Compound, Space group, System, Theory, Remark, Result, observed
Ni2Al2Si, "P3m1, no. 156", -, DFT (PBEsol), -, net moment 0.0 μB/atom, -
MgCd2WO6, R3, -, r²SCANh, -, volume 12 Å³/atom, -
NH4IO3, R3m, -, r²SCAN+D4, -, density 3.42 g/cm³; energy above competing phases 247 meV/atom, NH4IO3 (Pna21): density 3.42 g/cm³ (298 K)
CaPtPb, P4/nmm, -, DFT (r2SCAN), -, density 9.59 g/cm³; energy above competing phases 239 meV/atom; cohesive energy 4.09 eV/atom; states at Fermi level 0.54 per eV per atom, -
TlCrF3, "P21/c, no. 14", -, r²SCAN+U, -, largest atomic moment 3.03 μB; magnetisation 0.00 T; lead of parallel spins over the best other order -5 meV per magnetic atom, -
FeTaV2O8, "Cm, no. 8", -, r²SCAN+U, -, net moment 0.0 μB/atom, -
Fe3NiSi4, "R3, no. 146", -, DFT (r2SCAN), -, net moment 0.3 μB/atom, -
RbKNiP2, Cmcm, -, DFT (r2SCAN), -, volume 25 Å³/atom, -
BeCN2, "P63mc, no. 186", -, r²SCAN+rVV10, -, volume 9 Å³/atom, -
Li3Tl5Ag2O10, "C2/m, no. 12", -, DFT (r2SCAN), -, energy of formation -0.9 eV/atom, -
VMo3O6, "R3, no. 146", element: Mo, PBEsol+U+V, -, mean U by linear response 4.56 eV; mean V to the ligands by linear response 0.96 eV; d share of the valence-band top by PBEsol+U+V 64 %, -
lanthanum fluoride selenide (LaSeF), "P63/mmc, no. 194", -, hybrid DFT (HSE06), -, calculated band gap 2.6 eV, "band gap 2.81 eV (powder, diffuse reflectance)"
Ba2NiTeO6, "R-3m, no. 166", -, a test of r²SCAN+U's magnetic order (no splitting calculated), -, mean altermagnetic splitting in HSE06 0.000 eV, -
RbZnP, "P63/mmc, no. 194", -, HSEsol, -, calculated band gap 1.4 eV, -
Ta4IrB4, "C2/m, no. 12", -, DFT (PBE), -, density 15.09 g/cm³; energy above competing phases 40 meV/atom; cohesive energy 7.96 eV/atom; states at Fermi level 0.32 per eV per atom, -
YCoGa2, "Cmcm, no. 63", -, DFT (r2SCAN), -, largest atomic moment 0.91 μB; magnetisation 0.00 T; size of the spin polarisation at Fermi level 0.0 %; lead of parallel spins over the best other order -14 meV per magnetic atom, -
CsAu2Sb, Fd-3m, -, DFT (r2SCAN), -, volume 52 Å³/atom, -
LiBaSb, "P63/mmc, no. 194", -, DFT (r2SCAN), -, density 4.58 g/cm³; cohesive energy 3.20 eV/atom, -
KW3Se3, "P63/m, no. 176", -, r²SCAN+rVV10, -, net moment 0.0 μB/atom, -
FeCo3AlSi, "Immm, no. 71", -, DFT (r2SCAN), -, energy of formation -0.5 eV/atom, -
Li2SnF6, C2/m, -, DFT (PBE), -, net moment 0.0 μB/atom, -
PmPd2Bi, Fm-3m, -, DFT (r2SCAN), 4f levels left out, calculated band gap 0.0 eV, -
Na2TiS3, C2/m, -, r²SCAN+rVV10, -, energy given off on taking up O2 5.27 eV per molecule; mass that the first step takes up as O2 12.6 %, -
LuPtGe, Pnma, "wavelength: 633, thickness: 10", DFT (r2SCAN), -, least plasma energy over polarisations 3.75 eV; reflectance at 633 nm 42 %; plasmonic quality −ε1/ε2 at 633 nm 0.00; lightness L* 72; redness a* -2; yellowness b* 3, -